Computed values

At the RPBE level, the (301) facet of Au5Co4 in I4/mmm, No. 139 shows an adsorption energy of H by RPBE of -0.13 eV, an adsorption energy of OH by RPBE of 0.46 eV and an adsorption energy of H less that of OH by RPBE of -0.58 eV.
According to optB86b-vdW, PbTe3 in P21/m, No. 11 has a density of 6.97 g/cm³ and an energy above competing phases of 107 meV/atom.
According to r²SCAN, AgBa6Pd2 in P-31m, No. 162 has a formation energy of -0.35 eV per atom.
At the the study of adsorption in HSE06+D4 (starting from r2SCAN+rVV10's structures) level, the (001) facet of CdMg3Te4 in P-4m2, No. 115 shows an adsorption energy of O by HSE06+D4 of 1.65 eV, an adsorption energy of S by HSE06+D4 of 0.45 eV and an adsorption energy of O less that of S by HSE06+D4 of 1.197 eV.
According to r²SCAN, AgMgZr in P4/nmm, No. 129 has a density of 6.08 g/cm³, an energy above competing phases of 5 meV/atom, a cohesive energy of 3.56 eV/atom and a states at Fermi level of 0.32 per eV per atom.
At the r²SCAN level, the (110) facet of BSe3Tl in Cc, No. 9 shows a surface energy of 0.12 J/m².
At the r²SCAN level, GaLaSe2 in Pm, No. 6 shows a volume of 25.0 Å³ per atom.
At the r2SCAN+rVV10 level, the (102) facet of Ga4GeSSb2 in I-42m, No. 121 shows a surface energy of 0.68 J/m².
According to r2SCAN+rVV10, the (001) facet of AsBi2S2 in C2/m, No. 12 has a semilocal ionisation energy of 5.09 eV and a semilocal electron affinity of 4.64 eV.
According to RPBE, the (110) surface of Cu5As2 in Ibam has an adsorption energy of whole H2O in RPBE of -0.25 eV.
According to the study of a defect (r2SCAN, against HSE06's band edges), interstitial N in La3Al5O12 in Ia-3d has a defect's formation energy in mid-gap, under the growth that favours it of 5.79 eV and an interstitial's formation energy in mid-gap, from its element of 4.76 eV.
According to r2SCAN, against HSE06's band edges, interstitial hydrogen (H_i) in GeSiSn2 in I-42d, No. 122 has a defect's donor level, below the conduction-band bottom of 0.22 eV, a defect's deepest level, from the nearer band edge of 0.22 eV, a defect's acceptor level, above the valence-band top of 0.37 eV and a formation energy of interstitial H⁺ at the valence-band top of 1.56 eV.
At the RPBE level, the (31-1) facet of C3Sc2Ta2 in C2/m, No. 12 shows an adsorption energy of H by RPBE of -0.75 eV, an adsorption energy of N by RPBE of -2.42 eV and an adsorption energy of H less that of N by RPBE of 1.664 eV.
At the r²SCAN level, CuAsSe in Pbcn shows a formation energy of -0.17 eV per atom.
At the the study of doping limits (r2SCAN, against HSE06's band edges) level, double perovskite barium magnesium tungstate in Fm-3m, No. 225 shows a p-type doping limit above the valence-band top of 0.94 eV and a n-type doping limit below the conduction-band bottom of -0.10 eV.
At the r2SCAN+rVV10 level, Cd4Te5Zn in R3m, No. 160 shows a calculated band gap of 1.14 eV. Experiment gives Cd4Te5Zn (alloy, F-43m) a band gap of 1.57 eV (300 K, optical transmission cut-on).
At the r²SCAN level, CaLi2O4Ti in I-42m, No. 121 shows a formation energy of -2.93 eV per atom.
At the r2SCAN+rVV10 level, the (130) facet of K2Se2Zn in Ibam, No. 72 shows a surface energy of 0.35 J/m².
According to r²SCAN, grossite (calcium dialuminate) has a magnetic moment of 0.00 μB per atom.
At the HSE level, BaSn(BO3)2 in R-3 shows a calculated least direct gap of 6.02 eV, a density of 4.81 g/cm³ and an energy above competing phases of -17 meV/atom.
At the r2SCAN+rVV10 level, BaIn2Sb4 in Pnma, No. 62 shows a volume of 32.6 Å³ per atom.
According to r²SCAN, C5Ga3Zr3 in P63/mmc, No. 194 has a bulk modulus of 193 GPa.
At the r²SCAN level, Be15NiO16 in P1, No. 1 shows a shear modulus of 124 GPa and a Young's modulus of 312 GPa.
At the r2SCAN+rVV10 level, ilmenite-type zinc metastannate shows a formation energy of -1.79 eV per atom.
At the HSE level, Cu2O11Ta4 in C2/c, No. 15 shows a calculated least direct gap of 2.84 eV, a calculated band gap with spin-orbit coupling of 2.55 eV, a density of 8.19 g/cm³ and an energy above competing phases of 20 meV/atom.
At the r²SCAN level, Ir3Cu in P4/mmm shows a magnetic moment of 0.00 μB per atom.
At the the study of a defect (r2SCAN+rVV10, against HSE06's band edges) level, interstitial Si in Bi4As2S3 in P-3m1 shows a defect's formation energy in mid-gap, under the growth that favours it of -1.01 eV and an interstitial's formation energy in mid-gap, from its element of -1.76 eV.
According to r2SCAN+rVV10, ClH2Nd in R-3m, No. 166 (remark: 4f moments left out) has a magnetic moment of 0.00 μB per atom.
According to r²SCAN, Ti2SiAsTe2 in P-4m2 has a density of 5.78 g/cm³, an energy above competing phases of 64 meV/atom, a cohesive energy of 4.28 eV/atom and a states at Fermi level of 0.33 per eV per atom.
At the r²SCAN level, GeO8Zr3 in I-42m, No. 121 shows a density of 5.97 g/cm³ and a cohesive energy of 6.91 eV/atom.
According to r²SCAN, CrSi15(CN2)8N16 in P1 has a bulk modulus of 87 GPa.
According to r2SCANh, B16BiAs8P7 in I-4 has a volume of 13.0 Å³ per atom.